First-principles data

| Formula | Space group | Case | lab value | Theory | Remark | Result |
|---|---|---|---|---|---|---|
| wurtzite CuI | - | +0.8% uniaxial strain along [0001] | unstrained CuI (F-43m): electronic permittivity 5.5 (optical dielectric constant), refractive index 2.346 (at 589 nm, 298 K) | DFT-PBE | doubtful | average high-frequency dielectric constant 6.180; polarization-averaged long-wavelength refractive index 2.486 |
| trigonal ordered In₀.₅Al₀.₅N | P3m1 | - | - | DFT-PBEsol | doubtful | average high-frequency dielectric constant 6.410; polarization-averaged long-wavelength refractive index 2.532 |
| tetragonal ordered SrZr₀.₅Ti₀.₅O₃ | I4/m | -0.5% uniaxial strain along [001] | - | r2SCAN+D3(BJ)-ATM | - | average high-frequency dielectric constant 4.837; polarization-averaged long-wavelength refractive index 2.199; birefringence n∥ − n⊥ relative to the optic axis 0.018 |
| α-CsCl | Pm-3m | - | electronic permittivity 2.6 (table mostly at 300 K), refractive index 1.642 (at 589 nm, coordination number 8) | PBE+D3(BJ) | - | average high-frequency dielectric constant 2.741; polarization-averaged long-wavelength refractive index 1.656; birefringence n∥ − n⊥ relative to the optic axis 0.000 |
| tetragonal YSc₂AlN₄ (yttrium scandium aluminum nitride) | I4/mmm | - | - | r2SCAN+D3(BJ) | doubtful | average high-frequency dielectric constant 8.598; polarization-averaged long-wavelength refractive index 2.932 |
| vacancy-ordered double perovskite Rb₂SnBr₆ | - | +3% biaxial strain in the (110) plane, other dimensions held | - | DFT-PBEsol | doubtful | average high-frequency dielectric constant 3.407; polarization-averaged long-wavelength refractive index 1.846 |
| trigonal Hf1 S2 Se2 Sn1 | P3m1 | +1.5% biaxial strain in the (0001) plane | - | PBE+D3(BJ) | doubtful | average high-frequency dielectric constant 9.713; polarization-averaged long-wavelength refractive index 3.117 |
| orthorhombic SiS₂ | Ibam | - | - | DFT-PBE | - | average high-frequency dielectric constant 4.290; polarization-averaged long-wavelength refractive index 2.071 |
| tetragonal ordered Sn₀.₂Si₀.₈C | I-4m2 | +0.75% biaxial strain in the (001) plane | - | DFT-PBE | doubtful | average high-frequency dielectric constant 7.631; polarization-averaged long-wavelength refractive index 2.762 |
| trigonal ZnAl₂HfO₆ (zinc aluminum hafnium oxide) | P-3m1 | - | - | PBE+D3(BJ) | doubtful | average high-frequency dielectric constant 4.008; polarization-averaged long-wavelength refractive index 2.002 |
| rock-salt BaO | - | - | electronic permittivity 4 (298 K), refractive index 1.98 (at 589 nm, made by fusion) | DFT (LDA) | - | average high-frequency dielectric constant 4.391; polarization-averaged long-wavelength refractive index 2.095; birefringence n∥ − n⊥ relative to the optic axis 0.000 |
| rhombohedral ordered Ga₀.₈In₀.₂N | R-3m | - | - | DFT-PBEsol | doubtful | average high-frequency dielectric constant 8.804; polarization-averaged long-wavelength refractive index 2.967 |
| ZnTe | F-43m | +3% biaxial strain in the (001) plane | unstrained ZnTe (F-43m): electronic permittivity 7.28 | PBE+D3(BJ) | doubtful | average high-frequency dielectric constant 9.041 |
| trigonal MgF₂ (magnesium fluoride) | P3₁21 | - | MgF2 (P42/mnm): refractive index 1.378 (at 1000 nm, Kodak Irtran 1), size of the birefringence 0.012 (single crystal, at 589.3 nm); MgF2 (rutile, P42/mnm): electronic permittivity 1.91 | DFT-PBEsol | - | average high-frequency dielectric constant 1.525; polarization-averaged long-wavelength refractive index 1.235; birefringence n∥ − n⊥ relative to the optic axis 0.002 |
| rhombohedral ordered AgCl₀.₅Br₀.₅ | R-3m | -3% biaxial strain in the (0001) plane | - | DFT-PBE | doubtful | average high-frequency dielectric constant 5.548 |
| LiNbS3 | R3c | - | - | DFT-PBE | doubtful | average high-frequency dielectric constant 14.32; polarization-averaged long-wavelength refractive index 3.785 |
| Al5P4As | I-4 | -3% biaxial strain in the (001) plane | - | DFT-PBE | - | average high-frequency dielectric constant 8.398; polarization-averaged long-wavelength refractive index 2.898 |
| tetragonal B2 Te5 | I4/m | - | - | DFT-PBEsol | doubtful | average high-frequency dielectric constant 18.10; polarization-averaged long-wavelength refractive index 4.254 |
| Sc4InAlN6 | C2/m | +1% uniaxial strain along [001] | - | DFT-PBE | doubtful | average high-frequency dielectric constant 9.233; polarization-averaged long-wavelength refractive index 3.039 |
| tetragonal ordered Mg₀.₅Zn₀.₅O | P-4m2 | +1.5% biaxial strain in the (001) plane | - | PBE+U+D3(BJ) | - | average high-frequency dielectric constant 3.730 |
| cubic Mg₂ZrSnO₆ (magnesium zirconium tin oxide) | Fm-3m | - | - | DFT-PBEsol | doubtful | average high-frequency dielectric constant 4.625; polarization-averaged long-wavelength refractive index 2.151 |
| cubic B1 P1 | F-43m | on the lattice of BAs | unstrained B1 P1 (F-43m): electronic permittivity 7.8 (300 K) | DFT-PBEsol | - | average high-frequency dielectric constant 9.543 |
| YAlO3 | R-3c | - | YAlO3 (Pnma): refractive index 1.96, size of the birefringence 0.017 (single crystal, at 589 nm); YAlO3 (orthorhombic distorted perovskite (Pbnm), Pnma): electronic permittivity 3.677 (single crystal, along a, 300 K, spectroscopic ellipsometry) | DFT-PBEsol | - | average high-frequency dielectric constant 4.278; polarization-averaged long-wavelength refractive index 2.068; birefringence n∥ − n⊥ relative to the optic axis -0.048 |
| hexagonal HfC (hafnium carbide) | P6₃mc | -1.5% biaxial strain in the (0001) plane | - | DFT-PBE | doubtful | average high-frequency dielectric constant 13.80 |
| orthorhombic As1 Cl1 Si1 | Ima2 | - | - | PBE+D3(BJ) | doubtful | average high-frequency dielectric constant 6.626; polarization-averaged long-wavelength refractive index 2.574 |
| cubic Cs₂SnF₆ (cesium tin fluoride) | Fm-3m | - | - | BLYP | - | average high-frequency dielectric constant 2.085; polarization-averaged long-wavelength refractive index 1.444; birefringence n∥ − n⊥ relative to the optic axis 0.000 |
| cubic ZrPtSi (zirconium platinum silicide) | F-43m | - | - | DFT-PBE | - | average high-frequency dielectric constant 16.10; polarization-averaged long-wavelength refractive index 4.013; birefringence n∥ − n⊥ relative to the optic axis 0.000 |
| rhombohedral K₄ZnP₂ (potassium zinc phosphide) | R-3m | +4.5% biaxial strain in the (0001) plane, other dimensions held | - | DFT-PBEsol | doubtful | average high-frequency dielectric constant 4.815 |
| cubic Ge1 Hf5 N8 | F-43m | - | - | DFT (LDA) | doubtful | average high-frequency dielectric constant 9.406; polarization-averaged long-wavelength refractive index 3.067 |
| trigonal ordered Cd₀.₅Zn₀.₅S₀.₅Se₀.₅ | P3m1 | +2% biaxial strain in the (0001) plane | - | DFT-PBE | doubtful | average high-frequency dielectric constant 6.823 |
| GaAlP2 | R3m | - | - | DFT-PBE | doubtful | average high-frequency dielectric constant 11.77; polarization-averaged long-wavelength refractive index 3.430 |
| ScSnSe2I | I-4m2 | +3% uniaxial strain along [001], other dimensions held | - | DFT-PBE | doubtful | average high-frequency dielectric constant 11.03; polarization-averaged long-wavelength refractive index 3.322 |